Simulation summary

Q: What does rev-vdW-DF2 give for rorisite (CaFCl) (P4/nmm, #129)?
A: The cell volume per atom is 17.0 Å³ per atom.
In experiments on CaFCl (P4/nmm), the volume is 17.23 Å³/atom (diffraction).

Q: What does SevenNet-0 (machine-learned potential) give for BaCaZr2O6 (Amm2, #38)?
A: The energy per atom referenced to form 1 in space group P4/mmm is -23.96 meV/atom.

Task: estimate the DFT-PBEsol result for LiTaO3 (R-3c).
Answer: calculated bandgap 3.29 eV
When LiTaO3 (R3c) is measured, the band gap is 4.8 eV (powder, UV-vis diffuse reflectance).

Q: What does MACE-MPA-0 (machine-learned potential) give for Mo2NbCN2 (Pm, #6)?
A: The cell volume per atom is 11.1 Å³ per atom.